According to DFT (LDA), a neutral Bi monovacancy (V_Bi) in tetragonal Ca2SnBi4 (I4/mmm) (28-atom cell) has a N(E) within ~0.4 eV of EF of 0.486 states/eV per atom.

At the DFT-r2SCAN level, the (100) surface of tetragonal Fe3PtNi3 (I4mm) (3.8 Å film) (remark: doubtful: the cell's symmetry or starting geometry may have kept it from a lower structure) shows a surface energy σ of 2.25 J m⁻².

At the DFT (LDA) level, Pb3O4 (Pbam) shows a computed widest DOS gap near the Fermi level EF of 0.676 eV and a computed electronic gap between occupied and empty levels of 0.676 eV. Experiment gives Pb3O4 (P42/mbc) a band gap of 2.1 eV (powder, optical).

At the SCAN level, the (11-20) surface of trigonal BaVAsO6 (P312) (5.0 Å film) shows an ionization potential (IP) of 8.02 eV.

At the DFT-HSE06 level, the (001) surface of B19′ NiTi (4.6 Å film) shows an electron work function of 3.90 eV.

According to r2SCAN+rVV10, a neutral Al antisite on the Ni site (Al_Ni) in hexagonal ScNi2Al3 (P6_3/mmc) (48-atom cell) has a N(E) within ~0.4 eV of EF of 0.392 states/eV per atom.

At the DFT-r2SCAN level, a neutral Pd vacancy in ScPdNi2 (P4/mmm) (32-atom cell) (remark: doubtful) shows a total spin moment ms of the cell of 4.002 μB.

At the MACE-MPA-0 (machine-learned potential) level, trigonal Ni2AuInSb (P3m1) shows a formation energy of -0.17 eV per atom.

At the r2SCAN+SOC level, the (0001) surface of hexagonal K3Bi (P6_3/mmc) (16.3 Å film) shows an E_vac − E_CBM of 1.96 eV.

According to DFT-r2SCAN, Ti3CuAg2S8 (R-3m) has a cell volume per atom of 19.4 Å3/atom.

At the SevenNet-0 (machine-learned potential) level, Pb substituting for In (site 6 of 6) in In8P3As5 (Cm) (1 in 16) shows a substitution energy of 0.75 eV.

According to DFT-HSE06, tetragonal Cu2CrSnS4 (P-42m) has a net spin moment of 0.50 μB/atom.